| Crystal | Space group | Case | Theory | Remark | Result | lab value |
|---|---|---|---|---|---|---|
| chalcopyrite MgSiN2 | I-42d | - | SevenNet-l3i5 (machine-learned potential) | without LO-TO splitting | highest-frequency Γ mode without LO–TO splitting 840 cm⁻¹ | MgSiN2 (wurtzite-derived orthorhombic, Pna21): highest zone-centre phonon 1026 cm⁻¹ (powder, Raman) |
| Co2IrTi | P4/mmm, tetragonal | (110) in-plane biaxial strain of +0.5% | DFT-PBEsol | - | computed Eg 0.0 eV | - |
| cubic BaTiO3 | Pm-3m | - | DFT-r2SCAN | - | structural energy difference relative to the P4mm form 6.76 meV per atom | - |
| antiperovskite GaFe3C | - | - | MACE-MPA-0 (machine-learned potential) | - | longitudinal wave velocity of the polycrystalline aggregate 6.881 km/s; polycrystalline transverse sound velocity 3.709 km/s; elastic Debye temperature θD 557.6 K | - |
| HfSn3O8 | Cmmm, orthorhombic | - | DFT (LDA) | - | computed direct gap Eg,dir 1.506 eV | - |
| cubic HfPbO3 | Pm-3m, cubic | - | DFT (LDA) | - | computed Eg 2.3 eV | HfPbO3 (perovskite, Pbam): band gap 3.4 eV (optical measurement) |
| Heusler ZnNi2Ge | - | at a pressure of 6 GPa | DFT-PBE | without LO-TO splitting | highest-frequency Γ mode without LO–TO splitting 222 cm⁻¹ | - |
| SrAlGe | P-6m2 | on the lattice of BaAlGe | DFT-r2SCAN | - | DOS within ~0.2 eV of EF 0.435 states/eV per atom; average electron speed at the Fermi level 5.990 10⁵ m/s | - |
| KO4Br | I41/a, tetragonal | - | PW91 | - | me* 0.82 m₀ | - |
| FeNi2O3 | P-3m1 | +1.6% biaxial strain in the (10-10) plane, other dimensions held | r2SCAN+rVV10 | not the ground state | magnetic moment per atom 1.3 μB/atom | - |
| In4PSb2As | Pm | - | DFT-PBEsol | - | unit-cell parameter a 6.225 Å; unit-cell parameter b 4.418 Å; length of lattice vector c 8.872 Å; ρ_calc 5.503 g cm⁻³; average nearest-neighbor distance 2.640 Å; conventional unit-cell parameter β 90.03 degrees | - |
| Sn4STe3 | Pm | - | DFT-PBEsol | - | average distance from the Sn site to its first coordination shell 3.080 Å | - |
| Mo2NbHfC2 | P3m1, trigonal | - | DFT-PBEsol | - | ρ_calc 10.07 g cm⁻³; average nearest-neighbor distance 2.146 Å; unit-cell parameter a 3.095 Å; length of lattice vector c 9.688 Å; average distance from the Hf site to its 3 nearest neighbors 2.229 Å | - |
| ordered Hg0.25Zn0.75S0.5Se0.5 | P3m1, trigonal | - | PET-OMAD-S (machine-learned potential) | - | volume 22 A^3/atom | - |
| V2H | I41/amd, tetragonal | -3% biaxial strain parallel to (001), zero out-of-plane strain | DFT-PBEsol | - | DOS within ~0.4 eV of EF 0.649 states/eV per atom; mean in-plane stress (negative in compression) -17.52 GPa | - |
| ZrIn3N4 | Pm-3m | - | DFT-r2SCAN | - | volume 13 A^3/atom | - |
| ZnMn4O8 | C2/m, monoclinic | +2.4% biaxial strain parallel to (001), zero out-of-plane strain | CHGNet 0.3.0 (machine-learned potential) | - | energy difference ΔE with respect to the unstrained lattice 9.543 meV per atom; mean in-plane stress (negative in compression) 5.205 GPa | - |
| ordered SnSe1.25S0.75 | Cm, monoclinic | (010) in-plane biaxial strain of -1% | DFT-r2SCAN | - | me* 0.35 m₀ | - |
| SnSi2 | C2/m, monoclinic | - | DFT-PBEsol | - | shortest Sn–neighbor distance in the first coordination shell 2.564 Å; distance from tin to the furthest atom in its first coordination sphere 2.762 Å | - |
| ZnFeTe2 | P-4m2, tetragonal | (001) in-plane biaxial strain of +3.6% | DFT (LDA) | - | largest atomic spin magnetic moment 3.029 μB | - |
| ordered Ga0.25Al0.75N | P-43m, cubic | (001) in-plane biaxial strain of +1.6% | DFT-PBE | - | computed Eg 3.2 eV | Ga0.25Al0.75N (alloy, wurtzite, P63mc): band gap 5.25 eV (film, 300 K, deep-UV photoluminescence) |
| SnPdCuAg | F-43m, cubic | - | DFT (LDA) | - | volume 15 A^3/atom | - |
| ordered CuMnAs0.5Sb0.5 | P4mm, tetragonal | under uniaxial strain of -1.2% in the [001] direction | DFT (LDA) | not the ground state | magnetic moment per atom 1.3 μB/atom | - |
| ordered Cd0.5Hg0.5Se0.5Te0.5 | P3m1, trigonal | - | DFT-PBE | without LO-TO splitting | highest-frequency Γ mode without LO–TO splitting 162 cm⁻¹ | - |